First-principles data

formula; space group; case; experimental value; method; remark; total magnetic moment per atom [μ_B/atom]
IrNiCu; P3m1; lattice parameters set to CoNiCu values; -; MVS; -; 0.4
RhNiCu2; Fm-3m; lattice parameters set to RhNiZn2 values; -; HSE12; -; 0.4
RbCrSe2; R3m; -; -; MS-B86bl; -; 0.8
ErZnAsO; R-3m; -; -; r²SCAN; -; 0.7
BaMnP; P4/nmm; -; -; GGA-PBEsol; -; 0.5
Mo2MnVPt4; Cmmm; lattice parameters set to Ta2MnVPt4 values; -; MS-B86bl; doubtful; 0.3
Ca2CoPt3; C2/m; -; -; TM; -; 0.0
AgFe2IO6; R3; -; -; HISS; -; 0.0
L12 CoPd3; -; -; CoPd3 (alloy, Fm-3m): saturation moment per atom = 0.85 μB (magnetic induction); HSE06; -; 0.8
CoPt; Pmma; -; CoPt (tetragonal, P4/mmm): saturation moment per atom = 1.18 μB (low temperature); HSE06; -; 1.3
Sr2CoAuP2; P-6m2; -; -; MGGAC; doubtful; 0.3
cubic cesium sodium iron chloride; -; shear strain of +2.25% between the [001] and [110] directions; -; B1WC; -; 0.5
NiAl2S4; C2/m; lattice parameters set to NiGa2S4 values; -; HSE12; -; 0.0
FeSi-type manganese monosilicide; -; -; saturation moment per atom = 0.2 μB (cubic B20, single crystal, SQUID magnetometry); TPSS; -; 0.5
Fe5Ni; P4/mmm; +1.5% uniaxial strain along [001]; -; LDA+SOC; not the ground state; 2.1
VPb2I6; C2/m; lattice parameters set to VSn2I6 values; -; LDA; -; 0.3